{"formula": "orthorhombic Fe1 Nd1 Si3", "sg": "Fmm2, #42", "xc": "DFT (PBEsol)", "unit-cell parameter b [Å]": 5.723, "c [Å]": 9.639, "mass density [g/cc]": 5.997, "average nearest-neighbor distance [Å]": 2.366, "mean separation ⟨d⟩ between neodymium and its 17 closest neighbors [Å]": 3.127}
{"formula": "LiO2Cl", "sg": "Cmcm", "xc": "HSE06+D3", "remark": "doubtful: two programs disagree under rVV10", "unit-cell parameter b [Å]": 7.160}
{"formula": "monoclinic tungsten trioxide", "sg": "P21/c, #14", "case": "+3% uniaxial strain along [010]", "xc": "DFT (PBEsol)", "unit-cell parameter b [Å]": 7.736, "mass density [g/cc]": 6.894, "average nearest-neighbor distance [Å]": 1.807, "measured": "WO3 (P21/c): b = 7.537 Å (powder X-ray diffraction, on the paper's own axes); unstrained WO3 (P21/c): density = 7.16 g/cm³"}
{"formula": "triclinic Ga1 Se2", "sg": "P1, #1", "xc": "r2SCAN meta-GGA", "remark": "doubtful", "unit-cell parameter b [Å]": 6.211}